DFT results

With PBEsol, we obtain for the (100) face of MgYSc (space group P4/nmm, #129) (6.7-Å-thick slab) a workfunction of 3.2 eV.
With HSE03, we obtain for the (010) face of BaCoTaO₅ (space group C2/c, #15) (9.5-Å-thick slab) a net magnetization of 0.5 μ_B/atom.
With optB88-vdW, we obtain for the (110) face of CuAsO₄ (space group I4₁md, #109) (9.0-Å-thick slab) an E_vac − E_VBM of 7.9 eV.
Calculations on the (100) face of PdAu₂Zn₆ (space group C2/m, #12) (12.5-Å-thick slab) with PET-MAD-S 1.6 (machine-learned potential) yield a surface energy of 1.2 J/m2.
Calculations on MnFePt₂Ni₈ (space group C2/m, #12) with r2SCAN+rVV10 yield a net magnetization of 1.1 μ_B/atom.
Calculations on ordered MoS₁.₇₅Te₀.₂₅ (space group P3m1, #156) with r2SCAN+D3(BJ) yield a cell length a of 3.211 Å and a unit-cell edge length c of 25.14 Å.
Calculations on Pd substituting for Pt (PdPt) in Ba₃PtAs₄ (space group C2/m, #12) (1 out of 5) with PBEsol yield a substitution energy E_sub of 0.1 eV.
With AM05, we obtain for SrZn₂P₂ (space group P3̄m1, #164) a calculated largest spacing between adjacent energy levels near the Fermi level of 0.851 eV and a calculated E_gap (HOMO-LUMO) of 0.851 eV. In experiments on it, the band gap is 1.7 eV (powder, diffuse reflectance).
With PET-OMAD-S (machine-learned potential), we obtain for a neutral missing In atom (VIn) (site 3 of 5) in In₅GaP₃As₃ (space group Cm, #8) (36-atom host supercell, chemical potentials taken from the elemental phases) an E_form of 3.5 eV.
Calculations on ordered PdSe₀.₅S₁.₅ (space group Pc, #7) with LDA yield a calculated VBM–CBM gap of 0.0 eV.
With HISS, we obtain for Gd substituting for Ba (GdBa) in scheelite-type barium tungstate (1 out of 4) a calculated largest spacing between adjacent energy levels near the Fermi level of 4.382 eV, a calculated E_gap (HOMO-LUMO) of 0.989 eV, a total magnetic moment per cell of 6 Bohr magnetons and a largest on-site spin moment of 6.954 Bohr magnetons.
Calculations on a neutral Cu interstitial defect (Cuᵢ) in RbLuO₂ (space group P6₃/mmc, #194) (32-atom host supercell, chemical potentials taken from the elemental phases) with PBEsol yield an E_form of 5.2 eV.